Formula; Space group; Case; Theory; Remark; Result; experiment
m-zirconia; -; -; PW91+U; doubtful; harmonic mean of the directional hole effective masses 2.507 m0; -
GeSc2Se2Te2; I-4m2; -; HSEsol; -; theoretical energy gap 0.7 eV; -
tetragonal hafnium oxide; -; +3% biaxial strain in the (110) plane; PET-OMat-S (machine-learned potential); -; mean atomic volume 12 Å³ per atom; unstrained HfO2 (P21/c): volume 11.53 Å³/atom (diffraction)
ordered In0.5Ga0.5N; No. 156; -1.2% uniaxial strain along [0001]; GFN1-xTB (tight binding); -; mean atomic volume 15 Å³ per atom; -
hexagonal lanthanum oxide; -; -; LAK; -; mean atomic volume 17 Å³ per atom; La2O3 (Ia-3): volume 18.62 Å³/atom (diffraction)
alpha-Si3N4; P31c; -; MACE-MPA-0 (machine-learned potential); -; mean atomic volume 11 Å³ per atom; volume 10.49 Å³/atom (diffraction)
Ag1 Bi1 Cu3 In1; No. 187; -; PBE; -; mean atomic volume 19 Å³ per atom; -
Ga1 Th1; No. 166; -; rVV10+SOC; doubtful: it relaxed to a cell whose proportions differ from the given one's by over 8%; theoretical energy gap 0.0 eV; -
Mg1 O3 Zn2; No. 156; -2% uniaxial strain along [1-100]; PET-OMAD-S+D3(BJ) (machine-learned potential); -; mean atomic volume 12 Å³ per atom; -
O6 Ru1 Sr2 Zr1; No. 87; -; SCAN; -; "DOS within ~0.2 eV of EF 0.710 states/eV per atom; largest local magnetic moment (spin contribution) 0.000 μ_B"; -
Co6 Ge6 Zr1; No. 191; +3% biaxial strain in the (0001) plane; PBE; -; "unit-cell parameter a 5.220 angstrom; lattice parameter c 7.656 angstrom; mass per unit volume 8.093 g/cc; mean nearest-neighbour (NN) spacing 2.451 angstrom; shortest Ge nearest-neighbour distance 2.434 angstrom; longest Ge bond length in the first coordination shell 2.699 angstrom"; unstrained Co6 Ge6 Zr1 (P6/mmm): a = 5.061, c = 7.808 Å (single crystal, X-ray diffraction), density 8.45 g/cm³
zirconium disulfide; -; ultrathin sheet, -0.75% uniaxial strain along a shortest lattice vector; WC; -; electron affinity (EA) 5.3 eV; -